At the PET-OMAD-S (machine-learned potential) level, Al12Nb (Im-3) shows a wavenumber of the lowest-lying optical phonon at the Brillouin zone centre (negative if imaginary) of 122.2 cm^-1.
At the PET-MAD-S 1.6 (machine-learned potential) level, InSe (Pnnm) shows an atomic volume of 28 Å³ per atom.
At the TPSS level, the (100) facet of NiTiGe (Pnma) (12.3 Å film) shows a computed VBM–CBM gap of 0.0 eV.
In experiments on S (Fddd), the work function is 5.4 eV. According to PBEsol+D3(BJ), the (11-20) surface of S (Pm-3m) (5.3 Å film) has an E_vac − E_F of 5.2 eV.
At the PBEsol level, the (001) facet of B27 TiSi (5.0 Å film) shows an E_vac − E_F of 4.4 eV.
At the PBEsol level, Si6GeC5 (Cm) shows an average distance d_avg from Ge to the 4 nearest atoms of 2.126 angstrom and an average distance d_avg from C to the 4 nearest atoms of 1.881 angstrom.
At the optB88-vdW level, the (010) facet of ordered Ta0.5Nb0.5P (Pc) (9.4 Å film) shows an E_vac − E_F of 3.9 eV.
According to PBEsol, a neutral antimony-on-vanadium antisite defect in TaSbV2O10 (P4) (28-atom cell) has a computed widest DOS gap near the Fermi level E_F of 1.880 eV and a computed E_gap (HOMO-LUMO) of 1.880 eV.
At the PBEsol level, InBAl2Sb3P (Amm2) shows an atomic volume of 25 Å³ per atom.
According to PET-MAD-S 1.6 (machine-learned potential), a neutral boron vacancy (next to 3 N and 1 P) in B2NP (R3m) (28-atom cell, from the pure elements) has a formation energy of 1.2 eV.
According to r2SCAN+D3(BJ)-ATM+SOC, a sheet of 1T-TiTe2 (P-3m1) (3 layers) has a mean density of states in a window of roughly ±0.2 eV centred on E_F of 0.419 states/eV per atom.
According to r²SCAN, a neutral Ni vacancy (site 2 of 2) in NiP2O6 (C2/c) (36-atom cell) has a mean outward relaxation of the nearest neighbours around the defect of 0.236 angstrom and a displacement d_max of the most displaced host atom of 0.560 angstrom.
At the LDA level, a neutral oxygen vacancy (next to 3 Ga) in MgGaAlO4 (R3m) (28-atom cell, from the pure elements) (remark: doubtful: it includes the strain energy of another functional's geometry) shows a formation energy of 4.0 eV.
According to WC, the (11-20) facet of Be2CaCS (P3m1) (6.9 Å film) has a computed VBM–CBM gap of 2.0 eV.
According to PBEsol, the (100) facet of Te (Cmmm) (11.3 Å film) (remark: doubtful) has a mean density of states in a window of roughly ±0.2 eV centred on E_F of 0.492 states/eV per atom.
At the PBE level, the (100) facet of HfO2 (P42/nmc) (9.0 Å film) shows an E_vac − E_VBM of 5.0 eV.
According to PET-OMAD-S (machine-learned potential), Au3Cu2BiIn2Sn (P3m1) has a formation energy per atom of 0.0 eV atom⁻¹.
At the PBE level, a neutral germanium vacancy (site 3 of 3) in ordered Si0.125Ge0.875 (R3m) (under +1.6% of biaxial strain in the (111) plane, 32-atom cell, Si-rich) (remark: doubtful: it includes the strain energy of another functional's geometry) shows a formation energy of 2.8 eV.
According to PBE, Ag substituting for Cd (next to 3 S and 3 Se) in Cd4Mg2S3Se3 (P-3m1) (8.33% Ag) (remark: doubtful) has a mean density of states in a window of roughly ±0.4 eV centred on E_F of 0.167 states/eV per atom.
At the r²SCAN level, a thin film exposing the (100) face of AlMnGe (about 10 Å thick, with Fe for the outermost Mn) shows a computed VBM–CBM gap of 0.0 eV.
According to PBE0@PBE, the (110) facet of ordered Ge0.5Si0.5O2 (C2221) (5.0 Å film) has a computed smallest direct gap of 7.225 eV.
At the LDA level, the (11-20) facet of Na6SiTe (P-6m2) (8.0 Å film) shows an E_vac − E_F of 3.1 eV.
Experiment gives TaTe4 (P4cc) a volume of 28.89 Å³/atom (diffraction). At the PBE level, TaTe4 (P4/mcc) shows an atomic volume of 30 Å³ per atom.
At the PBE+D3(BJ) level, the (111) facet of CdLi (Fd-3m) (11.2 Å film) (remark: doubtful: it includes the strain energy of another functional's geometry) shows a surface energy of 1.0 J m⁻².